{"formula": "MgCrO4·5H2O", "sg": "P-1, no. 2", "xc": "r²SCAN+rVV10", "mh at 10° to [100] [mₑ]": 16, "m*h (25° off [011]) [mₑ]": 26, "m*h (15° off [01−1]) [mₑ]": 47}
{"formula": "C5H11GdO8", "sg": "P21/m", "xc": "r²SCAN+rVV10", "m*h,b [mₑ]": 4.0, "effective mass of holes at 6° to the bc-plane normal [mₑ]": 32}
{"formula": "scandium hafnium oxide Sc4Hf3O12", "sg": "P1, no. 1", "xc": "r²SCAN", "m*h (23° off [10−1]) [mₑ]": 5.6, "effective hole mass at 21 degrees from the direction perpendicular to the a–c plane [mₑ]": 7.6, "m*h (30° off [1−11]) [mₑ]": 10}
{"formula": "2H-tungsten disulphide", "sg": "P63/mmc, no. 194", "xc": "r²SCAN+rVV10", "ab-plane hole mass [mₑ]": 0.71, "mh* (∥ c) [mₑ]": 0.68, "measured": "WS2 (single layer, P63/mmc): hole mass 0.4 m_e (monolayer, film, 110 K, ARPES)"}
{"formula": "C4H12CaO10", "sg": "P-1, no. 2", "xc": "r²SCAN+rVV10", "m*h (20° off [101]) [mₑ]": 2.5, "m*h (9° off [10−1]) [mₑ]": 8.8}
{"formula": "barium magnesium cadmium fluoride BaMgCdF6", "sg": "Imma, no. 74", "xc": "r²SCAN", "mh* (∥ c) [mₑ]": 2.4, "a-axis hole mass mh,a [mₑ]": 8.4, "m*h,b [mₑ]": 19}
{"formula": "terbium erbium actinium oxide TbErAc2O6", "sg": "P21/c, no. 14", "xc": "r²SCAN", "mh at 2° to [100] [mₑ]": 2.2, "m*h,b [mₑ]": 4.1, "hole effective mass at 2° from the normal to the ab plane [mₑ]": 4.7}
{"formula": "Np4PuS10", "sg": "I4/m", "xc": "r²SCAN", "ab-plane hole mass [mₑ]": 1.9, "mh* (∥ c) [mₑ]": 0.74}
{"formula": "Sr2NpPuO6", "sg": "P21/c", "xc": "r²SCAN", "hole effective mass at 19° from the normal to the ab plane [mₑ]": 3.9, "m*h,b [mₑ]": 4.3, "mh at 19° to [100] [mₑ]": 7.1}
{"formula": "P4N4F8", "sg": "P21/c", "xc": "r²SCAN+rVV10", "hole effective mass at 19° from the normal to the ab plane [mₑ]": 1.8}
{"formula": "indium gallium rhodium oxide In12Ga4Rh2O15", "sg": "Pmn21, no. 31", "xc": "r²SCAN", "mh* (∥ c) [mₑ]": 1.5, "m*h,b [mₑ]": 2.0, "a-axis hole mass mh,a [mₑ]": 3.0}
{"formula": "strontium indium aluminum fluoride SrInAlF6", "sg": "P312, no. 149", "xc": "r²SCAN", "ab-plane hole mass [mₑ]": 2.5, "mh* (∥ c) [mₑ]": 2.3}